Simulation summary

[PET-OMat-S (machine-learned potential)] Sr₃V₂Se₇ in I4/mmm, no. 139: V/N = 25.8 A^3/atom
[DFT (r2SCAN)] La₃IrNi₂Pb₃ in P6̄2m, no. 189, -1.5% biaxial strain in the (0001) plane: V/N = 23.2 A^3/atom
[DFT (r2SCAN)] BeAg₂SnTe₃S in P1, no. 1: V/N = 27.8 A^3/atom
[PET-MAD-S 1.6 (machine-learned potential)] Ti₂Pt₃ in Cmcm, no. 63: V/N = 15.7 A^3/atom
[CHGNet 0.3.0 (machine-learned potential)] Mn₂Ru₅RhGa₄ in Cm, no. 8 (remark: not the ground state): V/N = 13.7 A^3/atom
[DFT (r2SCAN)] Ca₃NiMnO₆ in R3̄c, no. 167, -1.2% biaxial strain in the (11-20) plane (remark: not the ground state): V/N = 11.3 A^3/atom
[SG4] In₃Al₂P₂N₂As in Pm, no. 6, +3% uniaxial strain along [001]: V/N = 19.4 A^3/atom
[DFT (PBEsol)] K₃RbHgP₂ in R3m, no. 160: V/N = 36.0 A^3/atom
[DFT (PBEsol)] Ag2NiSnS4 in I-4: V/N = 21.2 A^3/atom
[DFT (r2SCAN)] Ti₃NO₂ in P3̄m1, no. 164: V/N = 9.7 A^3/atom
[PET-OMAD-S (machine-learned potential)] V3Mo4 in I4/mmm, +1.5% biaxial strain in the (110) plane: V/N = 14.4 A^3/atom
[PET-MAD-S 1.6+D3(BJ) (machine-learned potential)] C4H10Cl2N10Zn in C2/c, +3.6% biaxial strain in the (001) plane: V/N = 11.3 A^3/atom; vs lab value: unstrained C4H10Cl2N10Zn (C2/c): volume = 11.06 Å³/atom (120 K, diffraction)
[DFT (PBEsol)] LaCe2In2 in Imm2: V/N = 28.6 A^3/atom
[PET-OMat-S (machine-learned potential)] Ba₂AsH in P4/nmm, no. 129: V/N = 29.6 A^3/atom
[DFT (PBEsol)] TaNb₂MoCo₈ in P3m1, no. 156: V/N = 12.1 A^3/atom
[PET-OMat-S (machine-learned potential)] Fe₅Al₃ in Im3̄m, no. 229: V/N = 11.6 A^3/atom